Simulation summary

GGA-PBE predicts that alpha-cobalt metal has a lattice parameter a of 2.491 angstrom, a c lattice constant of 4.031 angstrom, a calculated density of 9.032 g/cc, a ⟨d_NN⟩ of 2.476 angstrom and a shortest interatomic distance of 2.476 angstrom. In the lab, it shows a = 2.502, c = 4.059 Å (α, hcp) and a density of 8.9 g/cm³ (α, hexagonal).
GGA-PBE gives ordered Hf0.4Ti0.6N (R-3m) a lattice parameter a of 3.099 angstrom and a c lattice constant of 37.74 angstrom.
GGA-PBEsol predicts that LiFe6Ge4 (R-3m) has a lattice parameter a of 4.958 angstrom, a c lattice constant of 19.15 angstrom, a calculated density of 7.728 g/cc, a ⟨d_NN⟩ of 2.423 angstrom and a shortest interatomic distance of 2.408 angstrom. In the lab, it shows a = 5.052, c = 19.675 Å (powder X-ray diffraction). In the lab, LiFe6Ge4 (monoclinic, C2/m) shows a density of 7.1 g/cm³ (directly measured, not X-ray density).
GGA-PBEsol gives Cd at the Ag position in Ag3Li3Ga2 (P-6m2) (1 out of 9) a lattice parameter a of 5.694 angstrom, a c lattice constant of 4.480 angstrom, an average nearest-neighbor distance at the 12-coordinate dopant site of 2.845 angstrom and a volume change per atom of 1.335 %.
r²SCAN gives NiAs-type nickel bismuthide a lattice parameter a of 4.122 angstrom, a c lattice constant of 5.232 angstrom, a calculated density of 11.55 g/cc, a ⟨d_NN⟩ of 2.666 angstrom and a shortest interatomic distance of 2.616 angstrom. Experiment gives it a = 4.07, c = 5.33 Å (anti-NiAs type, 298 K).
r²SCAN predicts that MgCd2ZnO4 (Pm) has a lattice parameter a of 5.224 angstrom, a b lattice parameter of 3.418 angstrom and a c lattice constant of 6.181 angstrom.
GGA-PBEsol predicts that Ga at the Zn position (site 2 of 2) in HgCdZn2S4 (P3m1) (1 out of 8) has a lattice parameter a of 3.960 angstrom, a c lattice constant of 13.13 angstrom, an average nearest-neighbor distance at the 4-coordinate dopant site of 2.393 angstrom and a volume change per atom of 1.349 %.
GGA-PBE gives ordered Si0.5Ge0.5 (Cm) a lattice parameter a of 17.29 angstrom, a b lattice parameter of 3.972 angstrom and a c lattice constant of 7.935 angstrom.
GGA-PBE predicts that reidite (ZrSiO4) (I41/a) has a lattice parameter a of 4.772 angstrom, a c lattice constant of 10.62 angstrom, a calculated density of 5.035 g/cc, a ⟨d_NN⟩ of 1.748 angstrom and a shortest interatomic distance of 1.666 angstrom. Experiment gives it a = 4.712 Å (scheelite) and a density of 5.19 g/cm³ (scheelite type).
r2SCAN+D3(BJ) gives Nb at the W position (site 2 of 2) in WMoS2Se2 (P3m1) (1 out of 8) a lattice parameter a of 3.246 angstrom, a c lattice constant of 25.23 angstrom, an average nearest-neighbor distance at the 6-coordinate dopant site of 2.496 angstrom and a volume change per atom of 0.146 %.
GGA-PBE predicts that Ag at the Pb position (site 2 of 2) in Pb2SnS3 (P2_1/m) (1 out of 8) has a lattice parameter a of 7.210 angstrom, a b lattice parameter of 4.155 angstrom, a c lattice constant of 10.23 angstrom, an average nearest-neighbor distance at the 6-coordinate dopant site of 2.894 angstrom and a volume change per atom of -3.417 %.
GGA-PBEsol gives ordered TlCl0.5Br0.5 (R-3m) a lattice parameter a of 4.549 angstrom, a c lattice constant of 22.24 angstrom, a calculated density of 6.551 g/cc, a ⟨d_NN⟩ of 3.190 angstrom and a shortest interatomic distance of 3.164 angstrom.
GGA-PBE predicts that KMo2AgC2 (P-6m2) has a lattice parameter a of 3.159 angstrom and a c lattice constant of 10.99 angstrom.
GGA-PBEsol predicts that ordered PdSi0.25Ge0.75 (P2_1/m) has a lattice parameter a of 5.719 angstrom, a b lattice parameter of 3.496 angstrom, a c lattice constant of 12.40 angstrom and a lattice angle β of the conventional cell of 90.11 °.
r²SCAN predicts that B substituting for C in V2CN (P4/mmm) (12.5% B) has a lattice parameter a of 2.918 angstrom, a c lattice constant of 4.143 angstrom, an average nearest-neighbor distance at the 6-coordinate dopant site of 2.104 angstrom and a volume change per atom of 0.472 %.
GGA-PBE gives NbW (Pm) a lattice parameter a of 3.225 angstrom, a b lattice parameter of 4.579 angstrom, a c lattice constant of 7.074 angstrom, a calculated density of 13.55 g/cc, a ⟨d_NN⟩ of 2.766 angstrom and an average distance from Nb to its 8 nearest neighbors of 2.814 angstrom.
r²SCAN gives Si at the As position in GaBPAs (R3m) (1 out of 7) a lattice parameter a of 3.569 angstrom, a c lattice constant of 18.22 angstrom, an average nearest-neighbor distance at the 4-coordinate dopant site of 2.208 angstrom and a volume change per atom of -1.246 %.
GGA-PBEsol gives TiCuAl3 (P3m1) a lattice parameter a of 4.160 angstrom, a c lattice constant of 5.420 angstrom, a calculated density of 3.932 g/cc, a ⟨d_NN⟩ of 2.567 angstrom and a shortest interatomic distance of 2.421 angstrom.
GGA-PBE predicts that a substitutional Ta dopant in body-centered cubic molybdenum (Ta doping level: 3.12%) has a lattice parameter a of 3.163 angstrom, an average nearest-neighbor distance at the 8-coordinate dopant site of 2.762 angstrom and a volume change per atom of 0.492 %.
GGA-PBE gives N substituting for C (next to 6 Nb) in Nb3VC2 (P3m1) (25% N) a lattice parameter a of 3.089 angstrom, a c lattice constant of 9.662 angstrom, an average nearest-neighbor distance at the 6-coordinate dopant site of 2.162 angstrom and a volume change per atom of -0.758 %.
r²SCAN gives Pt at the Ir position in Mo3Ir (Pm-3n) (Pt doping level: 25%) a lattice parameter a of 4.978 angstrom, an average nearest-neighbor distance at the 12-coordinate dopant site of 2.792 angstrom and a volume change per atom of 0.242 %.
r²SCAN gives Cl at the Te position (next to 1 Cd and 3 Zn) in ordered Cd0.6Zn0.4Te (Imm2) (Cl doping level: 10%) a lattice parameter a of 4.538 angstrom, a b lattice parameter of 22.88 angstrom, a c lattice constant of 6.335 angstrom, an average nearest-neighbor distance at the 4-coordinate dopant site of 2.867 angstrom and a volume change per atom of 1.454 %.
r²SCAN predicts that ordered Zr0.25Ti0.75Si2 (Amm2) has a lattice parameter a of 7.176 angstrom, a b lattice parameter of 3.574 angstrom and a c lattice constant of 13.89 angstrom.
GGA-PBEsol predicts that Mn at the Ni position in NiTi2 (Fm-3m) (1 out of 8) has a lattice parameter a of 5.767 angstrom, an average nearest-neighbor distance at the 8-coordinate dopant site of 2.454 angstrom and a volume change per atom of -0.051 %.